Compound	Space group	System	Theory	Calculated smallest direct gap [eV]	measured
BiSeBr	Pnma	+1.6% uniaxial strain along [100]	r2SCAN+D3(BJ)	1.994	BiSeBr (Pnma): smallest direct gap = 1.54 eV (film, room-temperature photoluminescence peak)
2H-stannic sulfide	-	-	DFT (LDA)	1.463	smallest direct gap = 2.88 eV (CdI2 type, single crystal, forbidden direct transitions, optical absorption)
In4Ga2P3As3	Cm	-2.25% uniaxial strain along [001], other dimensions held	DFT (LDA)	0.192	-
Cs2AuCuO2	C2/m	-	DFT-PBE	1.335	-
HfZr3O8	Pmm2	+2.4% uniaxial strain along [001], other dimensions held	DFT (LDA)	4.134	-
Ge$_6$O$_8$Si	P6$_3$mc	-	DFT-HSE06	3.645	-
γ-Zn3P2O8	P21/c	-1% uniaxial strain along [010]	DFT (LDA)	4.040	-
ZnSnN$_2$ (zinc tin nitride)	R$\bar{3}$m	using the ZnGeN$_2$ cell parameters	PBE0@PBE	3.403	-
pyrite-type CdSe$_2$	-	-	DFT (LDA)	0.646	-
GeSb2Te4	-	sheet, +1% uniaxial strain along a shortest lattice vector	DFT (LDA)	0.443	-
ordered Ga$_{0.25}$Al$_{0.75}$N	P3m1	uniaxial strain ∥ [0001]: +1.6%	WC	3.081	Ga0.25Al0.75N (alloy, P63mc): band gap = 5.2 eV (film, doped, 295 K, photoluminescence)
fluorite magnesium difluoride	Fm$\bar{3}$m	-	revPBE	6.821	MgF2 (P42/mnm): optical gap = 11.8 eV (single crystal, approximate one-photon absorption edge)
ordered ZrGe$_{0.5}$Si$_{0.5}$O$_4$	P$\bar{4}$m2	-	AM05	5.026	-
SrTiO$_3$ (strontium titanium trioxide)	P4/mbm	(110)-plane biaxial strain: +1.6%	DFT-PBE	1.910	unstrained SrTiO3 (cubic perovskite, Pm-3m): smallest direct gap = 3.75 eV
3R-indium(II) selenide	-	-	HSE06+D3(BJ)-ATM	1.007	smallest direct gap = 1.35 eV (rhombohedral)
ordered Ge$_{1.5}$Si$_{1.5}$N$_4$	C2	-	DFT-PBE	3.138	-